LDA run on carborundum (SiC) (space group P6_3mc, no. 186), started as P63mc (form 1) finished: volume = 10.1 Å³ per atom; vs expt.: SiC (R3m): volume 10.33 Å³/atom (diffraction)
Stillinger-Weber (force field) run on Cd6S3Se2Te (space group P31m), +1.5% uniaxial strain along [1-100] finished: volume = 27.4 Å³ per atom
rigid-ion Morse (force field) run on cubic strontium titanium oxide, +2% uniaxial strain along [110] finished: volume = 12.2 Å³ per atom; vs expt.: unstrained SrTiO3 (Pm-3m): volume 11.85 Å³/atom (diffraction)
PBEsol run on barium calcium tungsten oxide (BaCaW2O8) (space group I-4, no. 82), -1% biaxial strain in the (001) plane finished: volume = 14.6 Å³ per atom
PBEsol run on In2GaAl3P6 (space group Cm), -1% uniaxial strain along [010] finished: volume = 21.8 Å³ per atom
EAM (force field) run on intermetallic FeCoPtNi (space group Pmmm, no. 47), +2% biaxial strain in the (001) plane finished: volume = 11.8 Å³ per atom
PBEsol run on GeSi3 (space group Cm) finished: volume = 20.8 Å³ per atom
PBE run on yttrium indium nitride (Y2InN3) (space group I4/mmm, no. 139) finished: volume = 14.2 Å³ per atom
MS2 run on tin tungsten oxide (SnWO5) (space group Cc, no. 9), at 6 GPa finished: volume = 11.4 Å³ per atom
LDA run on rock-salt ZrN (space group Fm-3m), at 10 GPa finished: volume = 11.2 Å³ per atom; vs expt.: ZrN (Fm-3m) at ambient pressure: volume 11.99 Å³/atom (diffraction)
PBEsol run on tantalum tungsten molybdenum nitride (TaWMo2N4) (space group P3m1, no. 156) finished: volume = 11.9 Å³ per atom
AM05 run on cubic cesium lead tribromide, -1% biaxial strain in the (111) plane finished: volume = 41.7 Å³ per atom; vs expt.: unstrained CsPbBr3 (Pm-3m): volume 40.45 Å³/atom (diffraction)
PBEsol run on In7NP6 (space group Imm2, no. 44) finished: volume = 23.7 Å³ per atom
vdW-DF-cx run on ordered InAs0.5Sb0.5 (space group P-4m2, no. 115) finished: volume = 32.1 Å³ per atom
PBE run on Co2PdNiP2 (space group P-62m) finished: volume = 11.8 Å³ per atom
PET-MAD-S 1.6 (machine-learned potential) run on SnSiGe2 (space group R3m), -1.6% uniaxial strain along [0001] finished: volume = 24.8 Å³ per atom